{"compound": "BCaN3Sr2", "space_group": "P4/mmm", "method": "HSE06 hybrid DFT", "calculated bandgap energy [eV]": 1.64}
{"compound": "AsNbZr", "space_group": "P4/nmm", "method": "PET-OMAD-S (machine-learned potential)", "remark": "doubtful: the cell is unstable against strain in DFT", "isotropic shear modulus μ (Hill approximation) [GPa]": 39.61, "modulus of elasticity (Hill average) [GPa]": 109.1, "C11 [GPa]": 182.0, "C12 [GPa]": 175.7, "C13 [GPa]": 82.41, "C33 [GPa]": 283.9}
{"compound": "AgPd5Al4", "space_group": "P4/mmm", "method": "DFT (PBEsol)", "minimum optical phonon frequency ω_min at the Γ point (imaginary modes negative) [cm⁻¹]": 61.55, "phonon contribution to the basal-plane electrical resistivity at 300 K [uOhm cm]": 7.554, "ρph(300 K) along c [uOhm cm]": 8.561, "electron-phonon coupling constant λ": 0.344, "mean free path of electrons at 300 K [nm]": 15.37}
{"compound": "Mg2PRh2", "space_group": "P4/mbm", "method": "r²SCAN+SOC", "density of states within about 0.2 eV of the Fermi energy [states/eV per atom]": 0.434}
{"compound": "Hf2KO6Sc", "space_group": "Imm2", "method": "PBEsol+U", "calculated bandgap energy [eV]": 3.86}
{"compound": "CaCl2I2Rb2", "space_group": "I4/mmm", "system": "at 3 GPa", "method": "r2SCAN meta-GGA", "a-axis lattice constant [angstrom]": 5.187, "c lattice constant [angstrom]": 17.57, "D_calc [g/cm³]": 3.763, "average nearest-neighbor distance [angstrom]": 2.968, "shortest Ca–X distance (X in the first shell) [angstrom]": 2.594, "longest Ca–neighbour distance in the first coordination sphere [angstrom]": 2.594}
{"compound": "AgAu2Zn", "space_group": "P4/mmm", "system": "at 16 GPa", "method": "WC", "V/N [Å³/atom]": 14.9}
{"compound": "F6Ra2Zn", "space_group": "P-3m1", "method": "r²SCAN+D3(BJ)-ATM", "V/N [Å³/atom]": 15.4}
{"compound": "tetragonal zircon BiVO4", "space_group": "I41/amd", "method": "PET-MAD-S 1.6+D3(BJ) (machine-learned potential)", "V/N [Å³/atom]": 14.1, "measured": "volume = 14.63 Å³/atom (diffraction)"}
{"compound": "Ga2MgSe4", "space_group": "P-42m", "method": "DFT (PBEsol)", "minimum optical phonon frequency ω_min at the Γ point (imaginary modes negative) [cm⁻¹]": 74.37}
{"compound": "AlH6K2Li", "space_group": "Fm-3m", "system": "+1.6% biaxial strain in the (001) plane", "method": "DFT (PBEsol)", "remark": "without LO-TO splitting", "highest-frequency Γ mode without LO–TO splitting [cm⁻¹]": 1463}
{"compound": "monoclinic BaBiO3", "space_group": "C2/m", "method": "MS-PBEl", "V/N [Å³/atom]": 17.0, "measured": "volume = 16.51 Å³/atom (diffraction)"}
{"compound": "Mg4Se3O5", "space_group": "R3", "method": "DFT-LDA", "remark": "doubtful: it includes the strain energy of another functional's geometry", "energy of mixing ΔE_mix (reference states: MgO2 and MgSe2, both in space group Pa-3) [meV per atom]": 89.41}
{"compound": "HgZn3S3Se", "space_group": "P3m1", "method": "DFT (PBEsol)", "elastic-constant Debye temperature TD [K]": 263.4}
{"compound": "V4WRu", "space_group": "Cmmm", "method": "DFT-LDA", "density of states within about 0.2 eV of the Fermi energy [states/eV per atom]": 0.515}
{"compound": "fluorite-type CoSi2", "system": "+6.75% shear strain between [110] and [001]", "method": "HLE17", "density of states within about 0.2 eV of the Fermi energy [states/eV per atom]": 0.344, "mean Fermi velocity ⟨vF⟩ [10⁵ m/s]": 7.437}
{"compound": "RbS2Y", "space_group": "P63/mmc", "system": "+0.75% biaxial strain in the (10-10) plane", "method": "r2SCAN meta-GGA", "minimum optical phonon frequency ω_min at the Γ point (imaginary modes negative) [cm⁻¹]": 45.53}
{"compound": "CuBS2", "space_group": "I-42d", "method": "PET-OMAD-S (machine-learned potential)", "bulk modulus B [GPa]": 122}
{"compound": "FeO6Pb2W", "space_group": "Fm-3m", "method": "r2SCAN meta-GGA", "magnetic moment [μ_B/atom]": 0.40}
{"compound": "Pd2Cu2Zn", "space_group": "I4/mmm", "method": "HSE06 hybrid DFT", "V/N [Å³/atom]": 13.4}
{"compound": "AgCaLaSeTe2", "space_group": "Cmcm", "method": "r2SCAN meta-GGA", "orientationally averaged effective hole mass (harmonic average) [m_e]": 0.541}
{"compound": "RbK2OCl", "space_group": "P4/mbm", "method": "DFT (PBEsol)", "electron effective mass m* [m_e]": 0.38}
{"compound": "Pt5Se6Te4", "space_group": "P3m1", "system": "+2.25% uniaxial strain along [11-20], other dimensions held", "method": "HSEsol", "density of states within about 0.4 eV of the Fermi energy [states/eV per atom]": 0.260}
{"compound": "CaSe", "space_group": "P63/mmc", "method": "MACE-MPA-0 (machine-learned potential)", "V/N [Å³/atom]": 32.3}